First-principles data

Within DFT-r2SCAN, a substitutional P impurity at the N site (P(N)) (site 3 of 5) in InGa5N5Sb [No. 156] (1 out of 15) is found to have a unit cell dimension a of 3.307 Å, a c of 18.78 Å, a doped-site bond distance d_avg, averaged over the 4 nearest neighbours of 2.412 Å and a ΔV_atom/V_atom of -0.498 %.

A substitutional La impurity at the Ba site (La(Ba)) (7-fold site) in Ba2SnBi2 [No. 9] (1 out of 12) was studied in DFT-r2SCAN, where its unit cell dimension a equals 4.747 Å, its b lattice parameter equals 22.51 Å, its c equals 7.502 Å, its doped-site bond distance d_avg, averaged over the 7 nearest neighbours equals 3.492 Å and its ΔV_atom/V_atom equals -1.449 %.

Within r2SCAN+rVV10, a substitutional As impurity at the Se site (As(Se)) (site 2 of 4) in TaWSe2Te2 [No. 156] (1 out of 12) is found to have a unit cell dimension a of 3.497 Å, a c of 27.10 Å, a doped-site bond distance d_avg, averaged over the 3 nearest neighbours of 2.565 Å and a ΔV_atom/V_atom of -0.062 %.

A substitutional Sb impurity at the Si site (Sb(Si)) (next to 6 Ni and 2 Si) in PtNi3Si4 [No. 11] (1 out of 16) was studied in DFT-r2SCAN, where its unit cell dimension a equals 5.270 Å, its b lattice parameter equals 3.440 Å, its c equals 11.52 Å, its doped-site bond distance d_avg, averaged over the 8 nearest neighbours equals 2.589 Å and its ΔV_atom/V_atom equals 2.650 %.

Within DFT-r2SCAN, a substitutional S impurity at the As site (S(As)) (site 2 of 4) in Al3B3As4Sb2 [No. 156] (1 out of 12) is found to have a unit cell dimension a of 3.846 Å, a c of 18.93 Å, a doped-site bond distance d_avg, averaged over the 4 nearest neighbours of 2.699 Å and a ΔV_atom/V_atom of 1.185 %.

A (100) film of Au6AgIn2 (about 9 Å thick) was studied in DFT-PBEsol, where its unit cell dimension a equals 4.051 Å, its b lattice parameter equals 8.877 Å, its average distance from each atom to its closest neighbor equals 2.800 Å and its geometric thickness (center to center of the outermost atoms) equals 7.612 Å.

Within DFT-r2SCAN, a substitutional Zn impurity at the Al site (Zn(Al)) (site 1 of 3) in ordered Ga0.4Al0.6N [No. 160] (1 out of 21) is found to have a unit cell dimension a of 3.131 Å, a c of 38.35 Å, a doped-site bond distance d_avg, averaged over the 4 nearest neighbours of 2.008 Å and a ΔV_atom/V_atom of 0.459 %.

A substitutional N impurity at the Se site (N(Se)) (site 3 of 3) in a sheet of ordered InTe0.25Se0.375S0.375 (1 out of 6) was studied in DFT-r2SCAN, where its unit cell dimension a equals 4.031 Å, its b lattice parameter equals 13.86 Å, its geometric thickness (center to center of the outermost atoms) equals 5.852 Å, its doped-site bond distance d_avg, averaged over the 3 nearest neighbours equals 2.149 Å and its per-atom area change ΔA/A0 equals -1.821 %.

Within DFT-PBEsol, CaZn2TeO6 [R3] is found to have a unit cell dimension a of 5.334 Å, a c of 14.39 Å, a volumetric mass density of 5.540 g/cm3, an average distance from each atom to its closest neighbor of 1.988 Å and an average bond length from Zn to its 3 closest atoms of 1.997 Å.

Within DFT-r2SCAN, YRh3Cu2 [No. 191] is found to have a unit cell dimension a of 5.216 Å and a c of 4.025 Å.

Within DFT-r2SCAN, a substitutional S impurity at the C site (S(C)) (site 1 of 2) in V4GaC3 [No. 194] (16.7% S substitution) is found to have a unit cell dimension a of 2.960 Å, a c of 23.12 Å, a doped-site bond distance d_avg, averaged over the 6 nearest neighbours of 2.478 Å and a ΔV_atom/V_atom of 6.096 %.

A film, in (100) orientation, of YPdAs (thickness: approx. 14 Å, indexing: ordered cell) was studied in DFT-PBEsol, where its unit cell dimension a equals 4.097 Å, its b lattice parameter equals 7.840 Å, its average distance from each atom to its closest neighbor equals 2.653 Å and its geometric thickness (center to center of the outermost atoms) equals 13.07 Å.

Cd3SSe2 [No. 157] was studied in DFT-r2SCAN, where its unit cell dimension a equals 7.424 Å and its c equals 6.988 Å.

Within DFT-r2SCAN, TiAu4Zn3 [No. 123] is found to have a unit cell dimension a of 4.508 Å and a c of 6.299 Å.

Within DFT-r2SCAN, In7N2P3As2 [No. 8] is found to have a unit cell dimension a of 13.33 Å, a b lattice parameter of 4.039 Å, a c of 12.00 Å and a conventional unit cell angle β of 94.91 deg.

Hf2Fe7 [No. 12] was studied in DFT-r2SCAN, where its unit cell dimension a equals 4.814 Å, its b lattice parameter equals 8.403 Å and its c equals 6.327 Å.

CsZnAs [P-6m2] was studied in DFT-r2SCAN, where its unit cell dimension a equals 4.245 Å and its c equals 5.896 Å.

Au4In10Bi [P-1] was studied in DFT-r2SCAN, where its unit cell dimension a equals 4.688 Å, its b lattice parameter equals 8.253 Å and its c equals 10.92 Å.

Within DFT-r2SCAN, CsLiHgSe2 [No. 67] is found to have a unit cell dimension a of 6.399 Å, a b lattice parameter of 14.95 Å and a c of 6.443 Å.

Within DFT-r2SCAN, a substitutional Ge impurity at the P site (Ge(P)) in RbZnP [No. 187] (1 out of 12) is found to have a unit cell dimension a of 4.083 Å, a c of 5.485 Å, a doped-site bond distance d_avg, averaged over the 3 nearest neighbours of 2.408 Å and a ΔV_atom/V_atom of 1.094 %.

Within DFT-PBEsol, GdCd3 [P63/mmc] is found to have a unit cell dimension a of 6.559 Å, a c of 4.902 Å, a volumetric mass density of 8.992 g/cm3, an average distance from each atom to its closest neighbor of 3.076 Å and a closest atom–atom distance of 3.054 Å. Experiment gives it a = 6.623, c = 4.933 Å (powder X-ray diffraction).

LaSc5Zn4 [No. 123] was studied in DFT-r2SCAN, where its unit cell dimension a equals 3.349 Å, its c equals 18.63 Å, its volumetric mass density equals 4.968 g/cm3, its average distance from each atom to its closest neighbor equals 2.926 Å and its closest atom–atom distance equals 2.868 Å.

Y8CP3Se3 [R-3m] was studied in DFT-r2SCAN, where its unit cell dimension a equals 7.936 Å and its c equals 19.86 Å.

Within DFT-PBEsol, Si substituting for Al in TaCo2Al [Fm-3m] (1 in 8) is found to have a unit cell dimension a of 5.879 Å, a doped-site bond distance d_avg, averaged over the 8 nearest neighbours of 2.508 Å and a ΔV_atom/V_atom of -0.460 %.